CoNi2Cu2 in R3m, no. 160 | EAM (force field) | atomic volume 11.3 Å^3/atom
HfSiO4 in P-6m2, no. 187, (10-10) plane strained biaxially by +1% | r²SCAN | atomic volume 23.1 Å^3/atom [measured: unstrained HfSiO4 (I41/amd): volume 10.73 Å³/atom (diffraction)]
GaAl2AsSb2 in Imm2, no. 44, at a pressure of 6 GPa | PET-OMat-S (machine-learned potential) | atomic volume 25.4 Å^3/atom
Pd2Ni2SiGe3 in Pm, no. 6, (001) plane strained biaxially by +1.2% | MACE-MPA-0 (machine-learned potential) | atomic volume 14.8 Å^3/atom
SnO in Pmn2_1, no. 31, (010) plane strained biaxially by +2.4% | rVV10 | atomic volume 20.4 Å^3/atom [measured: unstrained SnO (P4/nmm): volume 17.46 Å³/atom (diffraction)]
SnSiGe2O8 in C2/c, no. 15 | MACE-MPA-0 (machine-learned potential) | atomic volume 9.9 Å^3/atom
Ge4ScBi3Te10 in Pm, no. 6, (001) plane strained biaxially by +0.75% | GGA-PBEsol | atomic volume 31.0 Å^3/atom
ordered In0.5Ga0.5N in P-4m2, no. 115, +3% strain applied along the [110] axis | GFN1-xTB (tight binding) | atomic volume 15.0 Å^3/atom
Ag | GGA-PBEsol | atomic volume 16.7 Å^3/atom [measured: volume 17.06 Å³/atom (diffraction)]
FeCoPdAu in Pmmm, no. 47 | SevenNet-0 (machine-learned potential) | atomic volume 14.2 Å^3/atom
PbSe in Cmcm, no. 63, +1.2% strain applied along the [100] axis | DFT-LDA | atomic volume 27.4 Å^3/atom [measured: unstrained PbSe (Fm-3m): volume 28.67 Å³/atom (298 K, diffraction)]
TiMoCo6 in P4/mmm, no. 123 | GGA-PBEsol | atomic volume 11.1 Å^3/atom